Task: estimate the DFT-PBE result for Ag3Sn4 (Amm2).
Answer: E_f 0.06 eV atom⁻¹

Q: What does DFT (LDA) give for SnSi7 (Pmm2)?
A: The E_f is 0.06 eV atom⁻¹.

Task: estimate the MACE-MPA-0 (machine-learned potential) result for Sc2HgO2Te2 (R3m) (remark: doubtful: it includes the strain energy of another functional's geometry).
Answer: E_f -1.32 eV atom⁻¹

Task: estimate the WC result for PtIrSi2 (Pm) (remark: doubtful: it includes the strain energy of another functional's geometry).
Answer: E_f -0.77 eV atom⁻¹

Q: What does DFT-PBEsol give for AlInScN₃ (No. 44) (remark: doubtful: it includes the strain energy of another functional's geometry)?
A: The E_f is -0.98 eV atom⁻¹.

Task: estimate the PBE+U result for Lu3NiO6 (Cmc21).
Answer: E_f -3.28 eV atom⁻¹

Task: estimate the PET-OMat-S (machine-learned potential) result for HfSi₄C₅ (No. 156).
Answer: E_f -0.13 eV atom⁻¹

Q: What does PBE+D3 give for InGaS2 (P-3m1)?
A: The E_f is -0.66 eV atom⁻¹.

Q: What does DFT (LDA) give for InScYN₃ (No. 44) (remark: doubtful: it includes the strain energy of another functional's geometry)?
A: The E_f is -1.41 eV atom⁻¹.

Task: estimate the DFT-PBE result for Pt2Si (Pnma) (remark: doubtful: it includes the strain energy of another functional's geometry).
Answer: E_f -0.59 eV atom⁻¹
When Pt2Si (I4/mmm) is measured, the formation enthalpy is -190 kJ/mol (298.15 K, calorimetry).

Task: estimate the DFT-PBE result for Nb₂TaCaO₆ (No. 38).
Answer: E_f -2.28 eV atom⁻¹

Task: estimate the DFT (LDA) result for Al₈WTi₃ (No. 38) (remark: doubtful: it includes the strain energy of another functional's geometry).
Answer: E_f -0.35 eV atom⁻¹

Q: What does DFT-PBEsol give for MgCdO2 (R-3m)?
A: The E_f is -1.90 eV atom⁻¹.

Task: estimate the PET-OMat-S (machine-learned potential) result for cubic Laves phase Al₂Lu.
Answer: E_f -0.49 eV atom⁻¹

Q: What does DFT-r2SCAN give for InBSb₂ (No. 156)?
A: The E_f is 0.37 eV atom⁻¹.

Q: What does MACE-MPA-0 (machine-learned potential) give for Fe3SnGe (R3m)?
A: The E_f is -0.01 eV atom⁻¹.